Q: What does BEEF-vdW give for Cu2 Ga2 O5 Se2 Sr3 (space group #139) (uniaxial strain ε = +0.5% along [100])?
A: The volume per atom is 15.8 Å³/atom.

Task: estimate the PET-MAD-S 1.6 (machine-learned potential) result for Au1 Te2 Y1 (space group #166).
Answer: volume per atom 28.1 Å³/atom

Task: estimate the PBEsol result for Cl6 In1 Rb1 Zn1 (space group #149).
Answer: volume per atom 29.0 Å³/atom

Task: estimate the r²SCAN result for Co4NiPt4Cu (space group Cm) (at 4.5 GPa).
Answer: volume per atom 12.7 Å³/atom

Task: estimate the optPBE-vdW result for Au2 Ba3 P4 Zn2 (space group #164) (under biaxial strain of -3% in the (0001) plane).
Answer: volume per atom 24.2 Å³/atom

Task: estimate the PBEsol result for Rb1 Te1 (space group #55) (uniaxial strain ε = +1.6% along [100]).
Answer: volume per atom 38.3 Å³/atom

Task: estimate the rVV10 result for alpha-carbon tetrafluoride (pressurized to 0.5 GPa) (remark: doubtful: two programs disagree under rVV10).
Answer: volume per atom 12.0 Å³/atom
In experiments on CF4 (C2/c) at ambient pressure, the volume is 13.28 Å³/atom (diffraction).

Q: What does HSE06 give for Al5 Cu6 Ta1 (space group #65)?
A: The volume per atom is 13.7 Å³/atom.

Task: estimate the r²SCAN result for Ru4 Ti1 W3 (space group #139).
Answer: volume per atom 14.8 Å³/atom

Task: estimate the rev-vdW-DF2 result for orthorhombic iodine (space group #64).
Answer: volume per atom 41.1 Å³/atom
As measured, it has a volume of 42.63 Å³/atom (diffraction).

Q: What does SevenNet-0 (machine-learned potential) give for Fe2 Mn6 Pd1 (space group #12) (remark: not the ground state)?
A: The volume per atom is 11.5 Å³/atom.

Task: estimate the PET-OMat-S (machine-learned potential) result for Bi1 Cs1 Na2 Se4 (space group #121).
Answer: volume per atom 36.2 Å³/atom

Q: What does PBEsol give for Ni4 Si3 Ti1 (space group #35)?
A: The volume per atom is 11.6 Å³/atom.

Task: estimate the PBEsol result for Hf3 Nb1 Rh12 (space group #229) (pressurized to 8 GPa).
Answer: volume per atom 14.2 Å³/atom

Q: What does PBEsol give for Rb1 Sb1 Se1 Te1 (space group #160)?
A: The volume per atom is 33.1 Å³/atom.

Task: estimate the rMS-RPBEl result for Ag1 Au1 Cl6 (space group #149).
Answer: volume per atom 26.2 Å³/atom

Task: estimate the PET-MAD-S 1.6 (machine-learned potential) result for V3Al (space group Pm-3n).
Answer: volume per atom 13.7 Å³/atom

Q: What does vdW-DF2 give for Cd1 Ga1 P1 Se1 (space group #160)?
A: The volume per atom is 26.9 Å³/atom.

Q: What does PBEsol give for Ag1 Ba1 Fe1 Na1 O8 V2 (space group #156) (under biaxial strain of +2% in the (0001) plane)?
A: The volume per atom is 12.9 Å³/atom.

Task: estimate the PET-OMat-S (machine-learned potential) result for Mo1 Ru2 (space group #12).
Answer: volume per atom 14.4 Å³/atom

Q: What does PBEsol give for ScTe (space group P63/mmc) (+1.5% biaxial strain in the (10-10) plane)?
A: The volume per atom is 24.6 Å³/atom.
In experiments on unstrained ScTe (P63/mmc), the volume is 24.71 Å³/atom (293 K, diffraction).

Task: estimate the r²SCAN+rVV10 result for Ga2B2N3P (space group R3m).
Answer: volume per atom 10.3 Å³/atom

Q: What does PET-MAD-S 1.6 (machine-learned potential) give for Al4 As6 Ga3 Sb1 (space group #44)?
A: The volume per atom is 23.7 Å³/atom.

Q: What does PBEsol give for niobium disilicide (NbSi2) (space group #191)?
A: The volume per atom is 14.4 Å³/atom.
As measured, NbSi2 (P6222) has a volume of 14.60 Å³/atom (diffraction).